DFT results

crystal; symmetry; experimental value; theory; cell volume per atom [Å^3/atom]
NaMoBr4; I41md; -; r²SCAN; 28.6
NaNbV2O8; No. 31; -; r²SCAN+rVV10; 12.5
MnFe2SiN4; P2221; -; r²SCAN; 10.7
RbBi3O4Cl2; No. 38; -; r²SCAN; 20.7
NdTaON2 perovskite; -; -; PBE; 13.1
Na(ClO4)Ne4; No. 216; -; PBE0; 16.5
Zn3(SO4)2(TeO3); No. 1; -; r²SCAN; 14.9
La2Fe17; R-3m; -; r²SCAN; 14.4
PdAuF5; No. 2; -; HSE06; 16.2
NaLa2FeO6; No. 14; -; PBE; 12.9
NaLi2Sb; No. 225; -; r²SCAN+rVV10; 19.5
LiMoO2; I41/amd; -; r²SCAN+U; 9.9
Li3Mn2Nb3O12; No. 146; -; r²SCAN; 10.4
Sr2ZnSi3; No. 69; -; r²SCAN; 23.1
SrBe(OH)4; No. 4; SrBe(OH)4 (I41/acd): volume 9.79 Å³/atom (293 K, diffraction); r²SCAN; 8.9
scheelite-type CaZnF4; -; volume 13.00 Å³/atom (diffraction); r²SCAN; 12.7